Simulation summary

Compound  Symmetry  Case  Theory  Result  experiment
WOBr2  #12  -  r2SCAN  plasma energy (minimum over polarisation directions) 0.50 eV; fraction of incident solar radiation absorbed by a flat surface 61 %; plasmonic quality factor −ε1/ε2 at 633 nm 0.00; reflectivity at 633 nm 39 %; daylight transmittance at a film thickness of 10 nm 94 %  -
Sr-Cd-Ga compound SrCd2Ga2  #139  -  r2SCAN  crystal density 6.42 g/cc; E_hull (compound itself excluded from the hull) -17 meV atom⁻¹; cohesive energy 2.33 eV per atom; Fermi-level density of states 0.32 per eV per atom  -
calcium nickel nitride (Ca3Ni2N3)  #139  -  r2SCAN  crystal density 3.84 g/cc; E_hull (compound itself excluded from the hull) 33 meV atom⁻¹; cohesive energy 4.53 eV per atom; Fermi-level density of states 0.28 per eV per atom  -
barium nickel silicide (Ba2NiSi3)  #189  -  r2SCAN  net spin moment 0.00 Bohr magnetons per atom  -
caesium hexafluorobismuthate (CsBiF6)  #148  -  r2SCAN  theoretical Eg^dir 4.04 eV  -
Cs2TlInCl6  P21/c  -  HSE06  theoretical VBM–CBM gap 3.49 eV  -
CaGeO3 wollastonite  P-1  -  r2SCAN  volume 14.5 Å³ per atom  volume = 14.31 Å³/atom (diffraction)
Mg-Pt-In compound MgPtIn  #216  wavelength: 633, thickness: 10  PBEsol, from the optical spectrum  plasma frequency of the conduction electrons 7.10 eV  -